crystal  symmetry  system  functional  remark  result  measured
AlN  Fm-3m  -  PBE+D3  -  cell volume per atom 8.3 Å³ per atom  AlN (P63mc): volume = 10.43 Å³/atom (diffraction)
Cd<sub>3</sub>F<sub>2</sub>Br<sub>2</sub>Cl<sub>2</sub>  Fmmm, No. 69  -  DFT-PBE  -  E<sub>form</sub> -1.33 eV per atom  -
Hf<sub>2</sub>SnS<sub>6</sub>  -  neutral Hf-site vacancy in a sheet, 27-atom cell  DFT-HSE06  doubtful  electron affinity 4.92 eV  -
CuPt-ordered InGaAs2  R3m  (11-20) surface, 6.2 Å film  DFT-PBEsol  -  average nearest-neighbor distance ⟨d<sub>NN</sub>⟩ 2.491 Å; geometric slab thickness excluding atomic radii 4.810 Å; shortest interatomic distance d<sub>min</sub> 2.428 Å  -
ordered SnS<sub>1.25</sub>Se<sub>0.75</sub>  P3m1, No. 156  neutral Se-on-Sn antisite (site 2 of 4), 36-atom cell, from the pure elements  r2SCAN+rVV10  doubtful: it includes the strain energy of another functional's geometry  E<sub>f</sub> 2.18 eV  -
ReO3-type aluminium fluoride  -  neutral F-site vacancy, 32-atom cell  DFT-PBEsol  -  average nearest-neighbor outward relaxation at the defect site -0.026 Å; maximum host-atom displacement Δr<sub>max</sub> 0.030 Å  -
orthorhombic ruthenium diboride  -  neutral Ru-site vacancy, 24-atom cell  WC  -  average DOS within approximately ±0.4 eV of the Fermi level 0.269 states/eV per atom  -
HfPtS<sub>4</sub>  C2/m, No. 12  nanosheet, 1 layer  HSE06@PBE  -  electron affinity 4.95 eV  -
titanium mononitride  -  -  DFT-PBEsol  -  E<sub>form</sub> -1.96 eV per atom  formation enthalpy = -80.5 kcal/mol (face-centred cubic)
ordered Hf<sub>0.5</sub>Ti<sub>0.5</sub>Si<sub>2</sub>  Amm2, No. 38  neutral Ti-on-Si antisite (site 4 of 4), 30-atom cell  DFT-PBE  -  average DOS within approximately ±0.4 eV of the Fermi level 0.378 states/eV per atom  -
AlBAs<sub>2</sub>  -  (11-20)-oriented slab, about 9 Å thick ({110} on the underlying cubic axes), with P for the outermost As  DFT-PBEsol  -  electron affinity 4.65 eV  -
ordered Sb<sub>2</sub>S<sub>0.5</sub>SeTe<sub>1.5</sub>  Cm, No. 8  nanosheet, 1 layer  r2SCAN+rVV10  doubtful  ionization energy 5.00 eV  -
LiCuIn<sub>2</sub>Se<sub>4</sub>  I-4, No. 82  neutral Cu-site vacancy, 32-atom cell, from the pure elements  DFT-PBEsol  -  E<sub>f</sub> 0.93 eV  -
ScSbSe2Te  R3m  -  DFT (LDA)  -  directionally averaged hole effective mass (harmonic mean) 0.521 m_0  -
indium(III) nitride  -  neutral C interstitial, 36-atom cell, In-rich  MACE-MPA-0 (machine-learned potential)  -  E<sub>f</sub> 2.58 eV  -
gamma′-tetrairon nitride  Pm-3m, No. 221  -  r2SCAN+rVV10  -  total magnetic moment per atom 2.17 μ_B/atom  saturation moment per atom = 1.772 μB (powder, magnetization)